{"formula": "ZrSSe", "case": "sheet", "xc": "DFT (PBEsol)", "remark": "without LO-TO splitting", "highest phonon wavenumber at q = 0 (without LO–TO splitting) [cm⁻¹]": 319}
{"formula": "LaNi2B", "sg": "P6222", "xc": "DFT (PBE)", "magnetic moment [μ_B/atom]": 0.00}
{"formula": "ZrReSi", "sg": "#189", "xc": "DFT (PBE)", "electronic DOS in a window of about ±0.2 eV centered on the Fermi energy [states/eV per atom]": 0.267}
{"formula": "1T-titanium(IV) selenide", "case": "(0001) plane strained biaxially by +1.6%, remaining dimensions unchanged", "xc": "rev-vdW-DF2", "minimum optical phonon frequency ω_min at the Γ point (imaginary modes negative) [cm⁻¹]": 136.6}
{"formula": "Na2LiOs2O6", "sg": "#148", "xc": "AM05", "electronic DOS in a window of about ±0.4 eV centered on the Fermi energy [states/eV per atom]": 0.425, "spin polarization P close to the Fermi level [%]": 8.99, "maximum spin magnetic moment on a single atom [μ_B]": 0.196}
{"formula": "Hf2CN", "sg": "#166", "case": "under uniaxial strain of +1% in the [0001] direction", "xc": "DFT-LDA", "volume [Å³ per atom]": 11.7}
{"formula": "nitratine (nitrate of soda)", "case": "(0001) plane strained biaxially by +1.5%, remaining dimensions unchanged", "xc": "DFT (PBEsol)", "remark": "without LO-TO splitting", "highest phonon wavenumber at q = 0 (without LO–TO splitting) [cm⁻¹]": 1405, "measured": "NaNO3 (R-3c): highest zone-centre phonon 1384 cm⁻¹ (powder, film, micro-Raman)"}
{"formula": "wurtzite indium monophosphide", "sg": "#186", "xc": "DFT (PBE)", "minimum optical phonon frequency ω_min at the Γ point (imaginary modes negative) [cm⁻¹]": 51.96}